Relaxed structures from a DFT study of Ag on Mo's site in MoTe2 (P63/mmc)

They can include metastable forms and reference structures, such as a clean host or a free molecule. Learned potentials proposed many of the starting structures, and made any amorphous part.

A periodic cell (AgMo17Te36, charge -4, net moment 1 μB), relaxed in DD-RSH-CAM with forces of up to 0.11 eV/Å left:
54
Lattice="10.6266 0 0 5.3133 9.2029 0 0 0 14.1809" pbc="T T T"
Te 5.329 0.949 1.602
Te 1.966 0.961 1.734
Te 8.921 7.197 1.654
Te 12.354 7.185 1.666
Te 8.716 1.04 1.781
Te 3.494 4.087 1.842
Te 7.114 4.102 1.84
Te 10.585 4.175 1.776
Te 5.313 7.22 1.821
Ag 10.66 1.475 3.546
Mo 3.764 1.934 3.541
Mo 6.866 1.96 3.545
Mo 5.303 5.148 3.541
Mo 8.871 5.335 3.541
Mo 12.35 5.302 3.54
Mo 7.283 8.104 3.544
Mo 13.998 8.139 3.541
Mo 10.63 8.203 3.541
Te 3.493 4.087 5.239
Te 7.115 4.106 5.245
Te 1.963 0.961 5.345
Te 8.705 1.037 5.31
Te 10.592 4.175 5.305
Te 5.31 7.22 5.263
Te 8.923 7.191 5.429
Te 12.355 7.184 5.414
Te 5.318 0.947 5.482
Te 3.572 2.087 8.813
Te 7.044 2.087 8.797
Te 5.314 5.108 8.832
Te 8.849 5.109 8.846
Te 12.392 5.117 8.845
Te 10.627 2.021 8.909
Te 7.086 8.18 8.864
Te 10.625 8.198 8.883
Te 14.179 8.2 8.877
Mo 1.907 1.055 10.631
Mo 5.32 1.088 10.633
Mo 8.713 1.095 10.63
Mo 3.554 4.102 10.631
Mo 7.071 4.086 10.632
Mo 10.622 4.128 10.635
Mo 5.331 7.099 10.634
Mo 8.855 7.147 10.633
Mo 12.403 7.156 10.631
Te 10.627 2.018 12.355
Te 5.313 5.105 12.432
Te 8.846 5.108 12.421
Te 12.395 5.117 12.418
Te 7.087 8.181 12.4
Te 10.628 8.195 12.381
Te 14.178 8.199 12.386
Te 3.573 2.085 12.453
Te 7.047 2.085 12.468

A periodic cell (AgMo17Te36, charge -3), relaxed in DD-RSH-CAM with forces of up to 0.12 eV/Å left:
54
Lattice="10.6266 0 0 5.3133 9.2029 0 0 0 14.1809" pbc="T T T"
Te 5.34 0.942 1.585
Te 8.899 7.168 1.725
Te 12.362 7.175 1.69
Te 1.997 0.965 1.758
Te 8.659 1.008 1.798
Te 3.488 4.077 1.844
Te 7.088 4.119 1.797
Te 10.599 4.137 1.802
Te 5.322 7.171 1.797
Ag 10.647 1.308 3.541
Mo 3.794 1.949 3.547
Mo 6.828 2.038 3.546
Mo 5.306 5.127 3.546
Mo 8.856 5.239 3.544
Mo 12.34 5.276 3.546
Mo 7.205 8.106 3.546
Mo 14.056 8.081 3.547
Mo 10.643 8.219 3.544
Te 3.488 4.079 5.248
Te 1.99 0.968 5.323
Te 8.663 1.014 5.287
Te 7.092 4.118 5.287
Te 10.598 4.129 5.287
Te 5.323 7.171 5.299
Te 8.9 7.169 5.365
Te 12.362 7.177 5.401
Te 5.343 0.94 5.502
Te 5.307 5.113 8.847
Te 8.856 5.108 8.84
Te 12.389 5.107 8.842
Te 3.541 2.049 8.856
Te 7.084 2.051 8.864
Te 10.628 2.051 8.861
Te 7.08 8.172 8.857
Te 10.622 8.174 8.869
Te 14.17 8.18 8.853
Mo 1.782 1.023 10.635
Mo 5.313 1.033 10.638
Mo 8.859 1.024 10.635
Mo 3.54 4.095 10.636
Mo 7.086 4.104 10.636
Mo 10.624 4.109 10.64
Mo 8.848 7.141 10.637
Mo 12.409 7.148 10.634
Mo 5.312 7.155 10.637
Te 3.542 2.048 12.418
Te 7.087 2.05 12.413
Te 10.627 2.047 12.412
Te 5.307 5.112 12.426
Te 8.851 5.108 12.436
Te 12.393 5.109 12.428
Te 7.081 8.175 12.414
Te 10.624 8.171 12.405
Te 14.168 8.18 12.416

A periodic cell (AgMo17Te36, charge -3), relaxed in DD-RSH-CAM:
54
Lattice="10.6266 0 0 5.3133 9.2029 0 0 0 14.1809" pbc="T T T"
Te 5.333 0.936 1.603
Te 1.956 0.939 1.744
Te 8.91 7.183 1.671
Te 12.353 7.186 1.65
Te 8.735 1.004 1.779
Te 3.468 4.053 1.847
Te 7.102 4.079 1.826
Te 10.588 4.185 1.783
Te 5.316 7.185 1.828
Mo 3.763 1.904 3.546
Mo 6.868 1.939 3.545
Mo 5.292 5.104 3.542
Mo 8.85 5.304 3.541
Mo 12.34 5.311 3.542
Mo 7.263 8.101 3.55
Mo 13.987 8.097 3.549
Mo 10.648 8.2 3.546
Ag 10.665 1.562 3.553
Te 3.47 4.055 5.239
Te 8.729 1.002 5.317
Te 7.1 4.082 5.26
Te 10.587 4.183 5.304
Te 5.316 7.181 5.267
Te 1.96 0.937 5.353
Te 8.913 7.175 5.42
Te 12.35 7.178 5.44
Te 5.334 0.936 5.487
Te 3.566 2.065 8.824
Te 7.05 2.062 8.805
Te 5.314 5.096 8.849
Te 12.39 5.102 8.848
Te 10.624 2.01 8.912
Te 8.845 5.095 8.851
Te 7.088 8.162 8.856
Te 10.622 8.179 8.887
Te 14.175 8.182 8.874
Mo 1.893 1.023 10.633
Mo 5.322 1.066 10.636
Mo 8.721 1.065 10.634
Mo 3.545 4.086 10.635
Mo 7.079 4.062 10.636
Mo 10.62 4.12 10.638
Mo 5.332 7.11 10.637
Mo 8.849 7.134 10.636
Mo 12.403 7.139 10.634
Te 10.625 2.008 12.357
Te 3.565 2.063 12.446
Te 5.313 5.096 12.423
Te 8.844 5.095 12.423
Te 12.393 5.103 12.421
Te 7.089 8.165 12.412
Te 10.625 8.176 12.383
Te 14.173 8.181 12.395
Te 7.053 2.06 12.469

A periodic cell (AgMo17Te36, charge -1), relaxed in DD-RSH-CAM:
54
Lattice="10.6266 0 0 5.3133 9.2029 0 0 0 14.1809" pbc="T T T"
Te 5.358 0.949 1.537
Te 12.356 7.19 1.63
Te 2.088 0.901 1.659
Te 8.972 7.102 1.722
Te 8.632 0.991 1.765
Te 3.427 4.076 1.839
Te 7.097 4.131 1.816
Te 5.305 7.168 1.784
Te 10.629 4.071 1.957
Ag 10.688 1.434 3.377
Mo 3.848 1.943 3.512
Mo 6.802 2.033 3.522
Mo 5.272 5.101 3.534
Mo 7.225 8.103 3.48
Mo 14.008 8.086 3.512
Mo 10.689 8.244 3.542
Mo 8.804 5.231 3.635
Mo 12.34 5.371 3.56
Te 1.959 0.995 5.23
Te 8.742 1.069 5.198
Te 3.438 4.049 5.228
Te 5.321 7.201 5.235
Te 7.036 4.109 5.318
Te 10.581 4.298 5.422
Te 8.897 7.251 5.368
Te 5.36 0.968 5.51
Te 12.377 7.239 5.455
Te 3.539 2.057 8.848
Te 7.088 2.058 8.85
Te 10.628 2.054 8.845
Te 5.307 5.128 8.837
Te 8.848 5.124 8.83
Te 12.396 5.121 8.837
Te 7.079 8.189 8.848
Te 14.175 8.195 8.845
Te 10.622 8.187 8.855
Mo 1.776 1.034 10.626
Mo 5.317 1.04 10.621
Mo 8.864 1.038 10.624
Mo 3.544 4.109 10.621
Mo 7.083 4.113 10.618
Mo 10.625 4.11 10.614
Mo 5.315 7.169 10.624
Mo 8.851 7.162 10.62
Mo 12.408 7.166 10.618
Te 3.544 2.061 12.396
Te 7.087 2.063 12.392
Te 10.627 2.06 12.4
Te 5.308 5.123 12.403
Te 8.853 5.117 12.398
Te 12.391 5.119 12.399
Te 7.083 8.184 12.4
Te 10.624 8.183 12.384
Te 14.169 8.19 12.398

A periodic cell (AgMo17Te36, charge -1, net moment 4 μB), relaxed in DD-RSH-CAM with forces of up to 0.14 eV/Å left:
54
Lattice="10.6266 0 0 5.3133 9.2029 0 0 0 14.1809" pbc="T T T"
Te 5.335 0.961 1.623
Te 1.982 0.971 1.708
Te 8.673 1.008 1.723
Te 8.908 7.183 1.679
Te 12.381 7.203 1.664
Te 3.5 4.079 1.842
Te 7.077 4.106 1.791
Te 5.318 7.213 1.807
Te 10.61 4.135 1.867
Ag 10.65 1.56 3.534
Mo 3.745 1.921 3.543
Mo 6.882 2.001 3.542
Mo 5.316 5.143 3.542
Mo 8.802 5.285 3.544
Mo 12.382 5.329 3.544
Mo 7.228 8.141 3.541
Mo 10.66 8.19 3.542
Mo 14.056 8.165 3.541
Te 3.502 4.079 5.244
Te 10.611 4.144 5.23
Te 7.077 4.105 5.294
Te 5.318 7.213 5.277
Te 1.974 0.974 5.37
Te 8.678 1.012 5.356
Te 8.907 7.184 5.406
Te 12.383 7.205 5.421
Te 5.335 0.959 5.462
Te 12.394 5.118 8.85
Te 3.542 2.057 8.857
Te 7.084 2.059 8.858
Te 10.627 2.052 8.858
Te 5.31 5.124 8.854
Te 8.855 5.118 8.852
Te 7.083 8.188 8.853
Te 10.625 8.19 8.864
Te 14.168 8.192 8.851
Mo 1.78 1.032 10.632
Mo 5.317 1.042 10.634
Mo 8.857 1.033 10.632
Mo 3.542 4.106 10.632
Mo 7.088 4.108 10.633
Mo 10.629 4.106 10.631
Mo 5.315 7.174 10.631
Mo 8.854 7.164 10.632
Mo 12.407 7.165 10.631
Te 3.541 2.057 12.41
Te 7.086 2.058 12.409
Te 10.627 2.053 12.406
Te 5.31 5.125 12.41
Te 8.856 5.117 12.412
Te 12.394 5.118 12.412
Te 7.083 8.186 12.41
Te 10.627 8.185 12.399
Te 14.168 8.189 12.41

A periodic cell (AgMo17Te36, charge -1), relaxed in DD-RSH-CAM with forces of up to 0.10 eV/Å left:
54
Lattice="10.6266 0 0 5.3133 9.2029 0 0 0 14.1809" pbc="T T T"
Te 5.338 0.942 1.577
Te 12.347 7.202 1.622
Te 8.92 7.195 1.656
Te 1.972 0.972 1.767
Te 8.702 1.007 1.796
Te 3.491 4.077 1.841
Te 7.091 4.107 1.813
Te 5.321 7.206 1.82
Te 10.616 4.166 1.874
Ag 10.657 1.577 3.536
Mo 3.793 1.93 3.541
Mo 6.838 1.979 3.541
Mo 5.303 5.131 3.542
Mo 8.832 5.322 3.544
Mo 12.382 5.358 3.544
Mo 7.262 8.113 3.542
Mo 13.981 8.085 3.543
Mo 10.653 8.209 3.542
Te 3.492 4.077 5.243
Te 10.614 4.175 5.217
Te 1.967 0.976 5.314
Te 8.705 1.012 5.284
Te 7.091 4.106 5.27
Te 5.321 7.206 5.265
Te 8.918 7.198 5.429
Te 5.337 0.943 5.505
Te 12.348 7.204 5.465
Te 5.309 5.122 8.847
Te 3.542 2.058 8.858
Te 7.086 2.06 8.86
Te 10.628 2.055 8.854
Te 8.853 5.117 8.852
Te 12.394 5.117 8.851
Te 7.08 8.186 8.855
Te 10.624 8.187 8.868
Te 14.172 8.191 8.854
Mo 1.776 1.033 10.632
Mo 5.318 1.04 10.634
Mo 8.862 1.036 10.632
Mo 3.545 4.107 10.632
Mo 7.082 4.109 10.633
Mo 10.628 4.105 10.633
Mo 5.314 7.166 10.632
Mo 8.852 7.162 10.632
Mo 12.407 7.165 10.63
Te 3.541 2.057 12.407
Te 7.088 2.059 12.407
Te 10.628 2.054 12.409
Te 5.308 5.124 12.417
Te 8.853 5.117 12.414
Te 12.394 5.118 12.412
Te 7.08 8.186 12.407
Te 10.626 8.184 12.396
Te 14.171 8.19 12.407

A periodic cell (AgMo17Te36, charge +1), relaxed in DD-RSH-CAM:
54
Lattice="10.6266 0 0 5.3133 9.2029 0 0 0 14.1809" pbc="T T T"
Te 5.353 0.954 1.553
Te 12.35 7.227 1.552
Te 8.948 7.213 1.659
Te 3.457 4.042 1.843
Te 7.08 4.099 1.798
Te 10.637 4.286 1.85
Te 5.318 7.149 1.795
Te 1.931 0.937 1.862
Te 8.732 0.944 1.911
Mo 3.836 1.911 3.541
Mo 6.803 2 3.542
Ag 10.655 2.081 3.542
Mo 5.275 5.093 3.542
Mo 8.787 5.301 3.542
Mo 12.433 5.439 3.543
Mo 13.989 7.949 3.542
Mo 7.208 8.019 3.541
Mo 10.69 8.223 3.542
Te 1.932 0.935 5.226
Te 8.731 0.947 5.174
Te 3.458 4.043 5.242
Te 10.64 4.289 5.231
Te 7.081 4.1 5.285
Te 5.316 7.148 5.289
Te 8.949 7.212 5.425
Te 5.348 0.956 5.532
Te 12.353 7.234 5.531
Te 3.537 2.045 8.859
Te 7.088 2.049 8.861
Te 10.626 2.044 8.854
Te 5.309 5.107 8.851
Te 8.849 5.109 8.858
Te 12.397 5.108 8.858
Te 7.078 8.176 8.858
Te 10.624 8.183 8.873
Te 14.177 8.182 8.857
Mo 1.771 1.026 10.633
Mo 5.318 1.036 10.635
Mo 8.866 1.03 10.632
Mo 3.546 4.094 10.632
Mo 7.081 4.097 10.633
Mo 10.628 4.091 10.631
Mo 5.317 7.152 10.631
Mo 8.854 7.158 10.632
Mo 12.41 7.159 10.63
Te 3.537 2.046 12.407
Te 7.09 2.05 12.407
Te 10.626 2.045 12.41
Te 5.307 5.109 12.413
Te 8.85 5.108 12.406
Te 12.396 5.109 12.404
Te 7.078 8.176 12.406
Te 10.626 8.178 12.391
Te 14.175 8.181 12.403

A periodic cell (AgMo17Te36, charge +1), relaxed in DD-RSH-CAM:
54
Lattice="10.6266 0 0 5.3133 9.2029 0 0 0 14.1809" pbc="T T T"
Te 5.329 0.951 1.587
Te 8.929 7.205 1.624
Te 12.338 7.211 1.59
Te 1.908 0.935 1.845
Te 3.515 4.077 1.832
Te 7.098 4.089 1.786
Te 10.623 4.266 1.842
Te 5.318 7.17 1.784
Te 8.72 0.943 1.873
Mo 3.782 1.924 3.541
Mo 6.844 1.998 3.542
Ag 10.635 2.062 3.542
Mo 5.335 5.126 3.542
Mo 8.8 5.341 3.542
Mo 12.418 5.381 3.542
Mo 7.244 8.022 3.542
Mo 14.009 7.99 3.541
Mo 10.652 8.199 3.542
Te 1.909 0.935 5.24
Te 8.72 0.942 5.211
Te 10.623 4.264 5.241
Te 3.516 4.075 5.252
Te 7.1 4.086 5.296
Te 5.319 7.167 5.301
Te 5.328 0.949 5.495
Te 8.929 7.205 5.46
Te 12.34 7.211 5.494
Te 3.538 2.047 8.86
Te 7.086 2.049 8.861
Te 10.626 2.044 8.852
Te 5.312 5.11 8.85
Te 8.851 5.109 8.86
Te 12.399 5.108 8.858
Te 7.079 8.18 8.859
Te 10.624 8.182 8.872
Te 14.174 8.181 8.858
Mo 1.77 1.028 10.633
Mo 5.316 1.034 10.634
Mo 8.865 1.03 10.632
Mo 3.55 4.096 10.633
Mo 7.082 4.098 10.634
Mo 10.63 4.089 10.631
Mo 5.317 7.153 10.63
Mo 8.854 7.158 10.632
Mo 12.408 7.158 10.63
Te 3.537 2.048 12.407
Te 7.088 2.049 12.407
Te 10.625 2.045 12.412
Te 5.311 5.112 12.414
Te 8.853 5.108 12.406
Te 12.398 5.108 12.405
Te 7.079 8.178 12.404
Te 10.627 8.178 12.392
Te 14.174 8.18 12.403

A periodic cell (AgMo17Te36, charge -2, net moment 1 μB), relaxed in DD-RSH-CAM with forces of up to 0.12 eV/Å left:
54
Lattice="10.6266 0 0 5.3133 9.2029 0 0 0 14.1809" pbc="T T T"
Te 5.344 0.939 1.62
Te 2.011 0.93 1.66
Te 8.66 0.979 1.688
Te 8.909 7.142 1.71
Te 12.37 7.159 1.692
Te 7.089 4.097 1.813
Te 5.312 7.186 1.804
Te 3.467 4.057 1.862
Te 10.593 4.083 1.863
Ag 10.654 1.445 3.461
Mo 3.75 1.893 3.539
Mo 6.892 1.986 3.541
Mo 5.302 5.121 3.548
Mo 7.221 8.14 3.527
Mo 14.058 8.161 3.532
Mo 8.82 5.25 3.582
Mo 12.341 5.288 3.576
Mo 10.659 8.187 3.552
Te 3.483 4.049 5.249
Te 8.724 1.033 5.33
Te 7.067 4.087 5.305
Te 5.316 7.202 5.267
Te 1.94 0.976 5.355
Te 10.592 4.206 5.391
Te 8.884 7.192 5.396
Te 12.391 7.202 5.412
Te 5.34 0.951 5.466
Te 8.852 5.108 8.843
Te 12.394 5.106 8.843
Te 3.541 2.043 8.856
Te 7.084 2.044 8.859
Te 10.626 2.041 8.867
Te 5.307 5.114 8.86
Te 7.081 8.176 8.853
Te 10.623 8.174 8.869
Te 14.166 8.181 8.851
Mo 1.786 1.016 10.638
Mo 5.315 1.031 10.637
Mo 8.851 1.017 10.637
Mo 3.535 4.089 10.635
Mo 7.092 4.094 10.635
Mo 10.626 4.106 10.632
Mo 8.847 7.145 10.634
Mo 12.41 7.147 10.633
Mo 5.313 7.167 10.636
Te 3.542 2.044 12.419
Te 7.084 2.044 12.415
Te 10.627 2.044 12.405
Te 5.308 5.111 12.409
Te 8.855 5.104 12.422
Te 12.392 5.104 12.421
Te 7.084 8.172 12.419
Te 10.624 8.167 12.4
Te 14.164 8.176 12.418

A periodic cell (AgMo17Te36, net moment 1 μB), relaxed in DD-RSH-CAM with forces of up to 0.12 eV/Å left:
54
Lattice="10.6266 0 0 5.3133 9.2029 0 0 0 14.1809" pbc="T T T"
Te 5.34 0.932 1.564
Te 8.915 7.203 1.648
Te 12.358 7.191 1.602
Te 1.976 0.961 1.741
Te 8.675 0.991 1.778
Te 3.487 4.066 1.836
Te 7.095 4.09 1.797
Te 10.597 4.162 1.849
Te 5.322 7.195 1.786
Ag 10.65 1.557 3.531
Mo 3.795 1.894 3.527
Mo 6.857 1.977 3.528
Mo 5.316 5.136 3.528
Mo 8.818 5.332 3.528
Mo 12.384 5.36 3.529
Mo 7.222 8.117 3.529
Mo 14.015 8.085 3.529
Mo 10.655 8.184 3.529
Te 3.488 4.066 5.221
Te 10.598 4.164 5.209
Te 1.98 0.958 5.319
Te 8.672 0.992 5.28
Te 7.097 4.089 5.258
Te 5.323 7.193 5.273
Te 8.916 7.199 5.409
Te 5.337 0.931 5.493
Te 12.36 7.191 5.456
Te 10.628 2.048 8.841
Te 3.542 2.052 8.847
Te 7.086 2.054 8.849
Te 5.311 5.116 8.837
Te 8.854 5.112 8.843
Te 12.396 5.109 8.841
Te 7.082 8.18 8.845
Te 14.172 8.184 8.844
Te 10.626 8.181 8.856
Mo 1.774 1.029 10.619
Mo 5.317 1.033 10.62
Mo 8.864 1.03 10.619
Mo 3.548 4.101 10.62
Mo 7.083 4.104 10.621
Mo 10.629 4.095 10.62
Mo 5.316 7.16 10.619
Mo 8.856 7.158 10.619
Mo 12.407 7.157 10.619
Te 10.628 2.046 12.398
Te 3.542 2.051 12.393
Te 7.088 2.052 12.391
Te 5.311 5.117 12.402
Te 8.854 5.112 12.399
Te 12.396 5.11 12.398
Te 7.082 8.18 12.392
Te 10.627 8.178 12.383
Te 14.172 8.183 12.392
